First-principles data

r2SCAN+D4, harmonic predicts that Li2IrH7 (space group P-42m, no. 111) has a lowest optical phonon at Γ (negative if imaginary) by r2SCAN of -160 cm⁻¹, a highest phonon at Γ without the LO shift by r2SCAN of 2260 cm⁻¹, a lowest phonon among the waves that double the cell (negative if imaginary) by r2SCAN of -156 cm⁻¹, a most imaginary phonon (negative, or 0 if there is none) by r2SCAN of -160 cm⁻¹ and a top of the phonon spectrum by r2SCAN of 2260 cm⁻¹. r2SCAN+rVV10 gives MoO(PO4) (space group P4/n, no. 85) a density of 4.32 g/cm³, an energy above competing phases of -29 meV/atom and a cohesive energy of 5.67 eV/atom. Measurements on MoO(PO4) (P4/n) find a density of 4.19 g/cm³ (single crystal, X-ray density, X-ray diffraction). DFT (r2SCAN) gives EuNiSn2 (space group Cmcm, no. 63) a shear modulus of 31 GPa and a Young's modulus of 79 GPa. HSE06+D3 gives SbI3 (space group P63/mmc, no. 194) an energy of formation of -0.2 eV/atom. When SbI3 (hexagonal, R-3) is measured, the formation enthalpy is -100.4 kJ/mol (298 K). DFT (r2SCAN) predicts that Co6NiIr (space group Fm-3m, no. 225) has a net moment of 1.6 μB/atom. DFT (r2SCAN) gives ZrTa4W3C8 (space group R-3m, no. 166) an energy of formation of -0.4 eV/atom. DFT (r2SCAN) predicts that Cs3PO3S (space group Pnma, no. 62) has a density of 4.23 g/cm³, an energy above competing phases of -39 meV/atom and a cohesive energy of 4.22 eV/atom. DFT-PBE gives IrSn (space group P6/mmm) a density of 12.71 g/cm³, an energy above competing phases of 64 meV/atom, a cohesive energy of 5.39 eV/atom and a states at Fermi level of 0.29 per eV per atom. HSEsol predicts that Tl2Cu2SnS4 (space group C222) has a calculated band gap of 1.5 eV. Experimentally, Tl2Cu2SnS4 (Ibam) has a band gap of 1.4 eV (powder). r2SCAN+rVV10 predicts that CsAgHg2I6 (space group P1, no. 1) has a calculated least direct gap of 1.94 eV. DFT (r2SCAN) gives SrFeO(BO3) (space group P-6, no. 174) a net moment of 0.0 μB/atom. DFT (r2SCAN) gives Ho2NiPt7 (space group Pm) (remark: the crystal is unstable) an energy given off on taking up O2 of 16.96 eV per molecule.